| compound | symmetry | system | lab value | method | result |
|---|---|---|---|---|---|
| Y₃Sc₂Sb₃ | P6₃/mcm | substitutional La on the Y site, 8.33% La substitution | - | r²SCAN | a-axis length 8.806 angstrom; c-axis length 6.153 angstrom; mean dopant-site bond length (CN = 15) 3.586 angstrom; atomic volume change ΔΩ/Ω_0 1.121 % |
| CsIn₅S₈ | C2/m | substitutional Cl on the S site (site 3 of 4), 4.17% Cl substitution | - | r²SCAN | a-axis length 19.25 angstrom; lattice parameter b 3.902 angstrom; c-axis length 9.430 angstrom; mean dopant-site bond length (CN = 3) 2.829 angstrom; atomic volume change ΔΩ/Ω_0 0.936 % |
| ScCuGe | P31m | substitutional Sn on the Ge site (next to 3 Cu and 6 Sc), site fraction 1/9 | - | r²SCAN | a-axis length 6.541 angstrom; c-axis length 3.993 angstrom; mean dopant-site bond length (CN = 9) 2.780 angstrom; atomic volume change ΔΩ/Ω_0 2.080 % |
| Ti12NiAl3 | P4/mmm | - | - | r²SCAN | a-axis length 4.006 angstrom; c-axis length 16.10 angstrom |
| plutonium oxyfluoride (PuOF) | P4/nmm | substitutional N on the O site, site fraction 1/8 | - | PBEsol | a-axis length 3.898 angstrom; c-axis length 5.633 angstrom; mean dopant-site bond length (CN = 4) 2.243 angstrom; atomic volume change ΔΩ/Ω_0 -0.736 % |
| Ca₅Ir₃O₁₂ | P6̄2m | substitutional Sn on the Ir site, site fraction 1/6 | - | r²SCAN | a-axis length 9.407 angstrom; c-axis length 3.206 angstrom; mean dopant-site bond length (CN = 6) 2.086 angstrom; atomic volume change ΔΩ/Ω_0 1.074 % |
| zinc-blende InP | F-43m | Sc substituting for In, 1 in 16 | - | r²SCAN | a-axis length 5.908 angstrom; mean dopant-site bond length (CN = 4) 2.560 angstrom; atomic volume change ΔΩ/Ω_0 0.163 % |
| LaCrOSe2 | C2/m | - | - | r²SCAN | a-axis length 11.83 angstrom; lattice parameter b 3.890 angstrom; c-axis length 8.335 angstrom; volumetric mass density 6.321 g/cm^3; mean NN distance 2.355 angstrom; β angle of the conventional unit cell 90.16 degrees |
| Ti₂Ru | P4/mmm | - | - | r²SCAN | a-axis length 3.068 angstrom; c-axis length 9.771 angstrom |
| γ′-tetracobalt nitride | - | - | a = 3.738 Å | r²SCAN | a-axis length 3.705 angstrom |
| zinc metasilicate (ZnSiO₃) | Ibam | substitutional Te on the Si site, site fraction 1/8 | - | PBEsol | a-axis length 9.219 angstrom; lattice parameter b 10.54 angstrom; c-axis length 5.699 angstrom; mean dopant-site bond length (CN = 4) 1.957 angstrom; atomic volume change ΔΩ/Ω_0 -1.198 % |
| Sc₂Zn₃In₃ | Pmmm | substitutional Lu on the Sc site, site fraction 1/8 | - | r²SCAN | a-axis length 4.271 angstrom; lattice parameter b 4.283 angstrom; c-axis length 8.503 angstrom; mean dopant-site bond length (CN = 12) 3.049 angstrom; atomic volume change ΔΩ/Ω_0 0.742 % |
| TaCu₂Al | P4mm | - | - | r²SCAN | a-axis length 2.823 angstrom; c-axis length 6.948 angstrom |
| Sn₅Ge₃Si₄ | P3m1 | substitutional Sb on the Sn site (site 4 of 5), 6.67% Sb substitution | - | r²SCAN | a-axis length 4.190 angstrom; c-axis length 21.09 angstrom; mean dopant-site bond length (CN = 4) 2.719 angstrom; atomic volume change ΔΩ/Ω_0 0.745 % |
| Heusler Co₂FeSi | - | substitutional Pt on the Fe site, 25% Pt substitution | - | r²SCAN | a-axis length 5.651 angstrom; mean dopant-site bond length (CN = 8) 2.502 angstrom; atomic volume change ΔΩ/Ω_0 2.732 % |
| Ag₂ZnSiTe₄ | I4̄ | - | - | r²SCAN | a-axis length 6.332 angstrom; c-axis length 11.92 angstrom |
| Na₂HgGeS₄ | Fmm2 | - | - | HSE06 | a-axis length 7.923 angstrom; lattice parameter b 7.922 angstrom; c-axis length 12.88 angstrom; volumetric mass density 3.676 g/cm^3; mean NN distance 2.393 angstrom; average distance from Na to its 4 nearest neighbors 2.727 angstrom |
| calcium triphosphide (CaP₃) | C2/m | - | - | r²SCAN | a-axis length 8.656 angstrom; lattice parameter b 7.235 angstrom; c-axis length 5.620 angstrom; volumetric mass density 2.725 g/cm^3; mean NN distance 2.367 angstrom; β angle of the conventional unit cell 112.9 degrees |
| B2 RuAl | Pm-3m | Co substituting for Ru, 1 in 16 | - | r²SCAN | a-axis length 2.975 angstrom; mean dopant-site bond length (CN = 8) 2.554 angstrom; atomic volume change ΔΩ/Ω_0 -0.780 % |
| ordered BeSe₀.₅Te₀.₅ | I4̄2d | substitutional I on the Se site, site fraction 1/16 | - | r²SCAN | a-axis length 5.434 angstrom; c-axis length 10.83 angstrom; mean dopant-site bond length (CN = 4) 2.563 angstrom; atomic volume change ΔΩ/Ω_0 0.949 % |
| yttrium indium oxide (YInO₃) | P6₃cm | substitutional S on the O site (site 3 of 4), site fraction 1/18 | - | HSE06 | a-axis length 6.326 angstrom; c-axis length 12.59 angstrom; mean dopant-site bond length (CN = 4) 2.559 angstrom; atomic volume change ΔΩ/Ω_0 3.870 % |
| Co₂AlSi₂ | P3̄m1 | substitutional Sb on the Al site, site fraction 1/6 | - | r²SCAN | a-axis length 3.939 angstrom; c-axis length 4.586 angstrom; mean dopant-site bond length (CN = 6) 2.415 angstrom; atomic volume change ΔΩ/Ω_0 2.386 % |
| Ag2Se | Pnma | - | Ag2Se (P212121): density = 8 g/cm³ | r²SCAN | a-axis length 7.162 angstrom; lattice parameter b 4.891 angstrom; c-axis length 6.988 angstrom; volumetric mass density 7.996 g/cm^3; mean NN distance 2.712 angstrom; shortest interatomic distance 2.658 angstrom |
| Mo₃Zn | Pm3̄n | substitutional vanadium on the Mo site, site fraction 1/24 | - | r²SCAN | a-axis length 4.922 angstrom; mean dopant-site bond length (CN = 14) 2.849 angstrom; atomic volume change ΔΩ/Ω_0 -0.442 % |
| α-GeTe | R3m | - | a = 4.162, c = 10.672 Å (polycrystal, 295 K, XRD) | r²SCAN | a-axis length 4.187 angstrom; c-axis length 11.07 angstrom |
| cadmium(II) bromide (CdBr₂) | R3̄m | - | CdBr2 (hexagonal): density = 5.19 g/cm³ (298 K) | HSE06+D3 | a-axis length 4.020 angstrom; c-axis length 38.55 angstrom; volumetric mass density 5.027 g/cm^3; mean NN distance 2.792 angstrom; average interlayer spacing 6.425 angstrom |
| SnGeBi₄Te₈ | - | two-dimensional crystal | - | r²SCAN | a-axis length 4.389 angstrom; lattice parameter b 7.614 angstrom; out-of-plane distance between the outermost atoms 11.15 angstrom |
| Sr₂Pt₄Ga₃Bi | C222 | substitutional Zn on the Ga site (4-fold site), site fraction 1/9 | - | PBEsol | a-axis length 6.251 angstrom; lattice parameter b 6.321 angstrom; c-axis length 10.48 angstrom; mean dopant-site bond length (CN = 4) 2.767 angstrom; atomic volume change ΔΩ/Ω_0 -0.251 % |
| purple plague (AuAl₂) | Fm3̄m | substitutional Sn on the Au site, 5% Sn substitution | - | r²SCAN | a-axis length 6.028 angstrom; mean dopant-site bond length (CN = 8) 2.788 angstrom; atomic volume change ΔΩ/Ω_0 0.866 % |
| Zr₄CuAs | P4/mcc | substitutional Au on the Cu site, site fraction 1/4 | - | r²SCAN | a-axis length 6.589 angstrom; c-axis length 5.466 angstrom; mean dopant-site bond length (CN = 10) 2.844 angstrom; atomic volume change ΔΩ/Ω_0 1.263 % |
| Sr7Ca3 | P-1 | Ba substituting for Sr (site 2 of 4), 1 in 21 | - | PBEsol | a-axis length 5.778 angstrom; lattice parameter b 8.191 angstrom; c-axis length 10.85 angstrom; mean dopant-site bond length (CN = 12) 4.117 angstrom; atomic volume change ΔΩ/Ω_0 0.494 % |
| YInSe₃ | Cm | - | - | HSE06+D3 | a-axis length 7.177 angstrom; lattice parameter b 4.143 angstrom; c-axis length 9.737 angstrom; volumetric mass density 5.054 g/cm^3; mean NN distance 2.645 angstrom; ⟨d_NN⟩ for Se 2.643 angstrom |